Formula & Symmetry & System & Functional & Remark & Result & measured \\
\hline
Mo6PtAl & P-4m2, no. 115 & +1.5% uniaxial strain along [100] & EAM (force field) & - & cell volume per atom 16.3 Å3/atom & - \\
Ag2ClBr & Imma, no. 74 & +3.6% biaxial strain in the (001) plane & PET-MAD-S 1.6 (machine-learned potential) & - & cell volume per atom 23.3 Å3/atom & - \\
Ba2H3NO6 & P-62m, no. 189 & -1% uniaxial strain along [0001] & HSE06@PBE & - & calculated Eg^dir 4.469 eV & - \\
Ta2O5 & C2/m, no. 12 & - & HSE06@PBE & - & calculated Eg^dir 3.905 eV & Ta2O5 (Amm2): band gap 4.0 eV (powder, diffuse reflectance) \\
SrZrO3 & R3m, no. 160 & - & SevenNet-l3i5+D3(BJ) (machine-learned potential) & - & ΔEf -3.27 eV atom⁻¹ & SrZrO3 (Pnma): formation enthalpy -1767.3 kJ/mol (298 K) \\
LiFeAs2O7 & C2, no. 5 & on the lattice of LiScAs2O7 & DFT-PBEsol & - & avg. NN distance rNN 1.777 Å; mean distance between the iron site and the 6 closest atoms 2.042 Å & - \\
Ga2Al2GeO8 & Cm & - & SevenNet-l3i5 (machine-learned potential) & - & lowest zone-centre optic mode frequency (negative when imaginary) 115.7 1/cm & - \\
InGa3B2P6 & P-4m2, no. 115 & - & PET-OMAD-S (machine-learned potential) & - & cell volume per atom 17.6 Å3/atom & - \\
In3PAsSb & Imm2, no. 44 & +0.75% biaxial strain in the (001) plane & AM05 & - & strain energy Es 0.691 meV per atom; mean biaxial stress (tension positive) 0.530 GPa & - \\
trigonal Te & P3221 & - & DFT-r2SCAN & - & lowest zone-centre optic mode frequency (negative when imaginary) 82.14 1/cm & - \\
Ba3Cd2As4 & C2/m, no. 12 & +1% biaxial strain in the (100) plane, other dimensions held & CHGNet 0.3.0+D3(BJ) (machine-learned potential) & - & strain energy Es 1.199 meV per atom; mean biaxial stress (tension positive) 0.638 GPa & - \\
PbS & P63/mmc, no. 194 & - & PBEsol+U & - & cell volume per atom 31.4 Å3/atom & PbS (Fm-3m): volume 26.06 Å³/atom (250 K, diffraction) \\
Tl2LiScF6 & Fm-3m, no. 225 & at 6 GPa & HSE03 & - & calculated Eg^dir 5.149 eV & - \\
Hf2Zr4C3N3 & Cm, no. 8 & - & MACE-MPA-0 (machine-learned potential) & - & GH 183.4 GPa; VRH Young's modulus 448.1 GPa; isotropic Poisson ratio (VRH) 0.221; longitudinal sound velocity vl (polycrystalline) 7.574 km/s; aggregate shear-wave velocity VS 4.530 km/s; ΘD (elastic) 645.1 K & - \\
RuIr & P-6m2, no. 187 & on the lattice of LiIr & DFT-PBEsol & - & mean Fermi speed 5.570 10⁵ m/s; directionally averaged bare plasma frequency 8.818 eV; in-plane Drude plasma frequency 8.696 eV; intraband plasma energy for polarisation parallel to the c axis 9.059 eV; mean ρ0 × λ over crystal directions 4.410 10⁻¹⁶ Ω m²; ρλ figure of merit for basal-plane transport 4.859 10⁻¹⁶ Ω m² & - \\
MgCdZn2Si2O8 & C2, no. 5 & -1% biaxial strain in the (010) plane & DFT-PBEsol & - & cell volume per atom 12.0 Å3/atom & - \\
SrYMg4 & P63mc, no. 186 & - & DFT-PBEsol & - & ΔEf -0.05 eV atom⁻¹ & - \\
TaMoSe4 & P-6m2 & - & DFT-PBE & - & density of electronic states g(E) within roughly 0.2 eV on either side of the Fermi level 0.436 states/eV per atom & - \\
RhNi2Cu & Cmmm, no. 65 & - & DFT (LDA) & doubtful & electron spin polarization in an energy window around EF -9.74 % & - \\
hexagonal GaN & - & - & r2SCAN+D3(BJ) & - & cell volume per atom 11.6 Å3/atom & volume 11.52 Å³/atom (diffraction) \\
Cs4V2O5 & C2/c, no. 15 & - & PBE+U & - & largest local spin magnetic moment μ_spin 1.800 μ_B & - \\
LiSi2N3 & Cmc21 & +2.25% shear strain between [100] and [001] & DFT (LDA) & - & avg. NN distance rNN 1.761 Å; shortest Li–X distance (X in the first shell) 2.028 Å; longest Li bond length in the first coordination shell 2.175 Å & - \\
Hf2ZrSnSe8 & - & 2D sheet, +1% biaxial strain in its plane & DFT-HSE06 & doubtful: the step to a band edge, which was taken from another method's bands, may not hold here & workfunction 6.31 eV & - \\
FeCoB2 & P21/m, no. 11 & -1.5% uniaxial strain along [010] & DFT-PBE & - & density of electronic states g(E) within roughly 0.2 eV on either side of the Fermi level 0.649 states/eV per atom; electron spin polarization in an energy window around EF -64.91 %; largest local spin magnetic moment μ_spin 1.121 μ_B; strain energy Es 1.598 meV per atom; σ (uniaxial, tension positive) -4.396 GPa & - \\